How well do first-principles methods describe Sn2OF2 (C2/m)?

### Density
| source | value | notes |
|---|---|---|
| HSEsol | 5.31 g/cm³ | calculated |
| rev-vdW-DF2 | 5.183 g/cm³ | calculated |
| r2SCAN+rVV10 | 5.37 g/cm³ | calculated |
| DFT-r2SCAN | 5.11 g/cm³ | calculated |
| HSE06+D3 | 5.35 g/cm³ | calculated |
| DFT-HSE06 | 4.8 g/cm³ | calculated |
| measured | 5.11 g/cm³ | single crystal, measured density |

### Volume
| source | value | notes |
|---|---|---|
| vdW-DF | 21.1 Å³/atom | calculated |
| rVV10 | 18.93 Å³/atom | calculated |
| HSE06+D3 | 18.09 Å³/atom | calculated |
| rev-vdW-DF2 | 18.67 Å³/atom | calculated |
| r2SCAN+rVV10 | 18.04 Å³/atom | calculated |
| DFT-HSE06 | 20.17 Å³/atom | calculated |
| DFT (LDA) | 17.17 Å³/atom | calculated |
| HSEsol | 18.24 Å³/atom | calculated |
| DFT-r2SCAN | 18.95 Å³/atom | calculated |
| measured | 18.87 Å³/atom | diffraction |